Calculated properties

According to sX-LDA, TlCd2AgSe4 (I-42m) has a mean atomic volume of 28.1 Å³ per atom.
At the rMS-RPBEl level, ZnHgCd2Te4 (P3m1) shows a mean atomic volume of 34.1 Å³ per atom.
According to r2SCAN+D3(BJ)-ATM+SOC, Fr2SeS2 (Cmc2_1) has a mean atomic volume of 36.4 Å³ per atom.
At the HSE06 level, Au3Pt2 (R-3m) (+1% biaxial strain in the (0001) plane) shows a mean atomic volume of 16.6 Å³ per atom.
According to LDA, Ga2MnCr3 (P4mm) has a mean atomic volume of 11.5 Å³ per atom.
According to MACE-MPA-0 (machine-learned potential), MnFe2Ni (I4/mmm) has a mean atomic volume of 11.4 Å³ per atom.
In experiments on unstrained SiC (R3m), the volume is 10.34 Å³/atom (diffraction). At the AM05 level, SiC (P3m1) (-1.5% uniaxial strain along [11-20]) shows a mean atomic volume of 10.2 Å³ per atom.
At the GFN1-xTB (tight binding) level, zinc-blende AlP (F-43m) shows a mean atomic volume of 21.5 Å³ per atom.
At the r2SCAN level, SnCaO2S (P4mm) shows a mean atomic volume of 17.2 Å³ per atom.
According to rVV10, In2BiSbTe6 (Pm) (+1.5% biaxial strain in the (001) plane) has a mean atomic volume of 34.3 Å³ per atom.
According to r2SCAN, Ca8SeSTe6 (Pmm2) has a mean atomic volume of 37.3 Å³ per atom.
According to PET-OMAD-S (machine-learned potential), A15 Mo3Ge has a mean atomic volume of 14.8 Å³ per atom.
At the r2SCAN level, Al2RuTi (F-43m) (at 12 GPa) shows a mean atomic volume of 13.5 Å³ per atom.
According to SevenNet-0 (machine-learned potential), SrBaSi8O18 (P312) has a mean atomic volume of 12.5 Å³ per atom.
According to rVV10, PdSe2Br6 (P-1) (at 2 GPa) has a mean atomic volume of 27.6 Å³ per atom.
At the rVV10 level, H3S2 (P1) (at 1.5 GPa) shows a mean atomic volume of 13.3 Å³ per atom.